Simulation summary

sillenite Bi12GeO20, on the r2SCAN structure; r2SCAN with independent particles and HSE06's gap; ion-clamped dielectric constant: 5.39
iridium disulfide (Pnma), on the r2SCAN structure; LC-ωPBE; calculated Eg: 5.58 eV; vs measured: optical gap = 0.9 eV (orthorhombic, polycrystal, p-type)
PdCrO2 (R-3m); HSE06+D3; elastic stiffness c33: 612 GPa; elastic stiffness c44: 51.3 GPa; elastic stiffness c66: 86.8 GPa
lacunar spinel GaNb4S8; SCAN; Nb spin moment: 0.00 Bohr magnetons
platinum; PBE+D3; elastic stiffness c33: 343 GPa; elastic stiffness c44: 72.7 GPa; elastic stiffness c66: 72.7 GPa; vs measured: C44 = 76.5 GPa (single crystal, 300 K)
La4FeSb2Se10 (Pbcm); BLYP; calculated minimum direct energy gap: 0.13 eV
zinc telluride; r2SCAN+rVV10; elastic stiffness c33: 73.7 GPa; elastic stiffness c44: 34.0 GPa; elastic stiffness c66: 34.0 GPa; vs measured: C44 = 31.2 GPa (cubic)
delafossite LaCuO2; revTPSS; formation energy: -2.22 eV per atom
calcium zinc oxysulfide (P6_3mc); revTPSS; cell length a: 3.762 Å; lattice parameter c: 11.341 Å; vs measured: a = 3.757, c = 11.404 Å
B31 nickel monosilicide; HSEsol; elastic stiffness c33: 269 GPa; elastic stiffness c44: 137 GPa; elastic stiffness c66: 153 GPa
orthorhombic lanthanum ferrite (Pnma); optB88-vdW; magnetic moment per atom: 0.62 μ_B/atom; vs measured: saturation moment per atom = 0.0088 μB (orthorhombic perovskite, single crystal, in a saturating field, weak ferromagnetic moment of canted antiferromagnet)
cesium thiocyanate (Pnma); PBE+D3; cell length a: 8.045 Å; unit-cell parameter b: 6.327 Å; lattice parameter c: 8.348 Å; vs measured: a = 7.978, b = 6.332, c = 8.332 Å (diffraction, on the paper's own axes)
mercuric chloride (Pnma); rev-vdW-DF2; formation energy: -0.73 eV per atom; vs measured: formation enthalpy = -224.3 kJ/mol (298.15 K)
α-zinc silicate; PBE0; calculated Eg: 5.53 eV; vs measured: band gap = 5.4 eV (willemite)
lutetium monosilicide (Cmcm); optB88-vdW; formation energy: -0.76 eV per atom
chalcopyrite copper indium sulfide (I-42d); revPBE+D3; calculated minimum direct energy gap: 0.15 eV; vs measured: band gap = 1.5 eV (optical absorption and thermoreflectance)
Re2P (Pnma); B3LYP; mean atomic volume: 14.1 Å^3/atom; vs measured: volume = 13.62 Å³/atom (diffraction)
La4InSbS9 (P4_12_12); HSE06; calculated minimum direct energy gap: 3.21 eV; vs measured: optical gap = 2.07 eV
L12 FePd3; LDA; cell length a: 3.788 Å; vs measured: a = 3.851 Å (cP4, L1_2 type)
orthorhombic PdS2 (Pbca); RPBE (remark: it relaxed far from the starting structure); cell length a: 5.531 Å; unit-cell parameter b: 5.626 Å; lattice parameter c: 11.882 Å; vs measured: a = 5.46, b = 5.541, c = 7.531 Å (powder, on the paper's own axes)
Mg3(BO3)2 (Pnnm); HSEsol; calculated Eg: 7.33 eV
chalcopyrite copper indium telluride; vdW-DF-cx; cell length a: 6.207 Å; lattice parameter c: 12.450 Å; vs measured: a = 6.2, c = 12.44 Å
tetragonal TlInSe2 (I4/mcm), on the r2SCAN+rVV10 structure; CAM-B3LYP; calculated minimum direct energy gap: 3.48 eV; vs measured: smallest direct gap = 1.36 eV (TlSe type, single crystal, forbidden direct transition, extrapolated to zero pressure, optical absorption)
Cu2MnAl Heusler alloy; optB88-vdW; magnetic moment per atom: 0.87 μ_B/atom; vs measured: saturation moment per atom = 1 μB (L2_1 (Heusler), approximate, per Mn atom, fully ordered, extrapolated to 0 K)